Calculated properties

[PBE+D3(BJ)] monoclinic WMo₃Te₈ in No. 6: smallest first-neighbour distance of tungsten = 2.703 Å, longest W–X distance (X = first-shell neighbor) = 2.865 Å
[Stillinger-Weber (force field)] monoclinic CdHg₂Zn₅Se₈ in No. 6 (remark: without LO-TO splitting): highest Γ-point phonon frequency = 325 cm^-1
[HSEsol] cubic Al₃InP₄ in No. 215, in the InGa₃P₄ lattice: calculated minimum direct band gap = 2.314 eV
[PET-OMat-S+D3(BJ) (machine-learned potential)] hexagonal TlGaSSe in No. 187 (remark: without LO-TO splitting): highest Γ-point phonon frequency = 307 cm^-1
[LDA] monoclinic InGaNAs in No. 8: bulk modulus K = 78 GPa
[PBEsol] cubic Ni₂AuGe in No. 225, external pressure of 3 GPa: atomic volume = 12.7 Å³/atom
[PBEsol] cubic PdTe₂ in No. 205, external pressure of 4 GPa: calculated Eg = 0.00 eV; vs measured: PdTe2 (C6, P-3m1) at ambient pressure: band gap = 0 eV (a metal, no gap)
[PBEsol] monoclinic Li₄InVO₆ in No. 8, biaxial ε∥ = -0.5%, (001) plane: atomic volume = 11.5 Å³/atom
[mBJ] rhombohedral Mg₂TiSnO₆ in No. 146: direction-averaged hole mass mh (harmonic mean) = 2.078 m₀
[PBEsol] rhombohedral TaCo₃ in No. 166, external pressure of 5 GPa: lattice parameter along the a axis = 5.059 Å, cell length c = 18.40 Å, D_calc = 13.11 g/cm3, mean nearest-neighbor separation = 2.444 Å, min. NN distance for Co = 2.387 Å; vs measured: TaCo3 (α, Cu3Au type, Pm-3m) at ambient pressure: density = 12.25 g/cm³ (X-ray density, metastable phase, X-ray diffraction); TaCo3 (R-3m) at ambient pressure: a = 5.186, c = 18.87 Å (diffraction)
[PBEsol] cubic CsTlI₃ in No. 221: formation enthalpy = -1.27 eV per atom
[PBEsol+U] rhombohedral Mg₂ZrSiO₆ in No. 146, in the Mg₂GeSiO₆ lattice: calculated Eg = 4.86 eV
[r2SCAN] rock-salt HfC, biaxial ε∥ = +0.5%, (001) plane: DOS within ~0.2 eV of EF = 0.130 states/eV per atom
[GLLB-SC] tetragonal CdZnS₂ in No. 115, biaxial ε∥ = +1%, (110) plane: calculated minimum direct band gap = 2.530 eV
[LDA] monoclinic ScAlO₃ in No. 8: calculated minimum direct band gap = 2.979 eV
[PBEsol] orthorhombic InAlN₂ in No. 59: atomic volume = 10.5 Å³/atom
[PET-OMAD-S (machine-learned potential)] tetragonal CdZn₄Se₅ in No. 119: atomic volume = 23.4 Å³/atom
[r2SCAN] tetragonal Ru₄Pt₂NiAl₇ in No. 99, external pressure of 12 GPa: DOS within ~0.4 eV of EF = 0.393 states/eV per atom
[PBE] rhombohedral KNbSe₃ in No. 160, external pressure of 3 GPa: atomic volume = 26.3 Å³/atom
[revTPSS] SnTiMoTe6 in Cm: DOS within ~0.2 eV of EF = 0.495 states/eV per atom
[r²SCAN+rVV10] cubic MnPtAgPb in No. 216: DOS within ~0.2 eV of EF = 0.334 states/eV per atom, ⟨vF⟩ = 7.621 10⁵ m/s, spin polarisation near the Fermi level = -15.29 %, largest on-site spin moment = 4.203 μ_B
[LDA] orthorhombic Sn₂CSi₅ in No. 35: atomic volume = 19.6 Å³/atom
[HSE06@PBE] InGaO₂, nanosheet (remark: doubtful): ionization potential (IP) = 6.88 eV
[PBE+D3(BJ)] trigonal TiVS₂Se₂ in No. 156 (remark: doubtful): DOS within ~0.2 eV of EF = 0.303 states/eV per atom, spin polarisation near the Fermi level = -33.45 %